With r2SCAN meta-GGA, we obtain for AgHSe in Cc (remark: doubtful: it relaxed to a cell whose proportions differ from the given one's by over 8%) a V/N of 20 Å³ per atom.
Calculations on Pb4SiGe3 in R3m with DFT-LDA yield a V/N of 29 Å³ per atom.
In the lab, unstrained RuTa (P4/mmm) shows a volume of 15.79 Å³/atom (diffraction). With DFT (PBEsol), we obtain for tetragonal RuTa (-0.5% biaxial strain in the (100) plane) a V/N of 15 Å³ per atom.
Experimentally, AuTi (Pm-3m) at ambient pressure has a volume of 17.23 Å³/atom (diffraction). Calculations on B2 AuTi (at 7.5 GPa) with EAM (force field) yield a V/N of 17 Å³ per atom.
Calculations on ordered Sn0.5Ge0.5C2 in P3m1 with DFT-LDA yield a V/N of 11 Å³ per atom.
With r2SCAN meta-GGA, we obtain for Cu2B2S3Se in Pc a V/N of 15 Å³ per atom.
Calculations on MgSnBi2 in Pmmn with MACE-MPA-0 (machine-learned potential) yield a V/N of 29 Å³ per atom.
Calculations on CaMgTi2O6 in Pmn21 with rigid-ion Morse (force field) yield a V/N of 11 Å³ per atom.
With DFT (PBEsol), we obtain for AuPTe in Cm a V/N of 22 Å³ per atom.
With MACE-MPA-0 (machine-learned potential), we obtain for Sn5Ge3Pb4 in P3m1 a V/N of 34 Å³ per atom.
Calculations on Mn2PbMgTe4 in R3m with r2SCAN meta-GGA (remark: not the ground state) yield a V/N of 36 Å³ per atom.
Calculations on Zr4FeNi in I422 with HSE06 hybrid DFT yield a V/N of 19 Å³ per atom.
Calculations on Ni3N in P6322 (-2% uniaxial strain along [11-20]) with r2SCAN meta-GGA yield a V/N of 10 Å³ per atom.
Calculations on Fe2Co2Pd3 in R3m (+0.8% biaxial strain in the (0001) plane) with DFT (PBEsol) yield a V/N of 13 Å³ per atom.
Calculations on TaNiSr2O6 in Fm-3m (spins ferromagnetic) with MS-PBEl yield a V/N of 12 Å³ per atom.
With r2SCAN meta-GGA, we obtain for InIr2B in Cmcm (+0.5% uniaxial strain along [010]) a V/N of 14 Å³ per atom.
Calculations on Zr4Mg5 in I4/mmm (-1% biaxial strain in the (110) plane) with r²SCAN+D3(BJ) yield a V/N of 22 Å³ per atom.
In the lab, Ir2U (Fd-3m) shows a volume of 17.64 Å³/atom (diffraction). Calculations on C15 Ir2U with DFT (PBEsol) yield a V/N of 17 Å³ per atom.
As measured, C5H11NO2 (P21/c) at ambient pressure has a volume of 8.79 Å³/atom (100 K, diffraction). Calculations on C5H11NO2 in P21/c (at 4 GPa) with rVV10 yield a V/N of 7 Å³ per atom.
With SOGGA, we obtain for Co4Mn3Si in P4/mmm a V/N of 11 Å³ per atom.
With DFT (PBEsol), we obtain for Fe3TiY2Ge4 in C222 a V/N of 16 Å³ per atom.
Calculations on ordered Hf0.25Zr0.75P in P-3m1 with PET-MAD-S 1.6 (machine-learned potential) yield a V/N of 18 Å³ per atom.
With MACE-MPA-0 (machine-learned potential), we obtain for InGa5P2Sb4 in P3m1 a V/N of 28 Å³ per atom.
Measurements on FeF3 (R-3c) find a volume of 12.98 Å³/atom (diffraction). With DFT (PBEsol), we obtain for FeF3 in Pm-3m (spins parallel) a V/N of 14 Å³ per atom.
With HSE06 hybrid DFT, we obtain for Fe2NbBa3S9 in P-3m1 a V/N of 23 Å³ per atom.
Calculations on Nb2Au4Cd3 in P-3m1 with HSEsol yield a V/N of 18 Å³ per atom.
Calculations on AlYCO in R-3m with SCAN+rVV10 yield a V/N of 13 Å³ per atom.
Calculations on Bi2AsSeCl in I-4m2 (at 2 GPa) with r2SCAN meta-GGA yield a V/N of 27 Å³ per atom.
Calculations on Co3Al2 in R-3m with EAM (force field) yield a V/N of 14 Å³ per atom.
With r²SCAN+D3(BJ), we obtain for Sn5MgO6 in P4mm (-2% biaxial strain in the (001) plane) a V/N of 17 Å³ per atom.
Calculations on SbFeO3 in Pnma with r2SCAN meta-GGA (remark: not the ground state) yield a V/N of 12 Å³ per atom.
Calculations on Hg3SiS2F6 in P-3m1 with SevenNet-l3i5+D3(BJ) (machine-learned potential) yield a V/N of 18 Å³ per atom.